Computed values

crystal & symmetry & system & theory & volume per atom [Å³ per atom] & experiment \\
\hline
Mg4Sn3GeSb8 & P1 & - & r²SCAN & 34.0 & - \\
gallium trichloride (GaCl$_{3}$) & P-1 & external pressure of 2 GPa & rev-vdW-DF2 & 23.4 & GaCl3 (C2/m) at ambient pressure: volume = 29.31 Å³/atom (diffraction) \\
C$_{11}$H$_{12}$FIN$_{4}$O$_{3}$ & P1 & external pressure of 2 GPa & rVV10 & 8.9 & C11H12FIN4O3 (P1) at ambient pressure: volume = 10.30 Å³/atom (293 K, diffraction) \\
AlCr$_{2}$Mn$_{3}$ & P4/mmm & external pressure of 2.5 GPa & PBEsol & 11.0 & - \\
La$_{2}$STe$_{2}$ & R-3m & - & HSE06+D3 & 35.7 & - \\
CN$_{4}$Ru$_{2}$Ta$_{3}$ & P3m1 & - & HSE12s & 10.7 & - \\
Hf$_{2}$OSn & Fdd2 & external pressure of 2 GPa & MS-PBEl & 17.8 & - \\
MoS$_{2}$Se$_{4}$Ti$_{2}$ & P3m1 & - & r2SCAN+rVV10 & 21.4 & - \\
Ba$_{2}$BiO$_{6}$Sc & Fm-3m & - & vdW-DF3-opt1 & 14.7 & - \\
Ti2AlO & P63/mmc & - & GAM & 12.9 & - \\
zinc hexafluorozirconate (ZnZrF$_{6}$) & R-3 & - & r²SCAN & 14.4 & - \\
InGaWO6 & P-31c & - & r²SCAN & 11.4 & - \\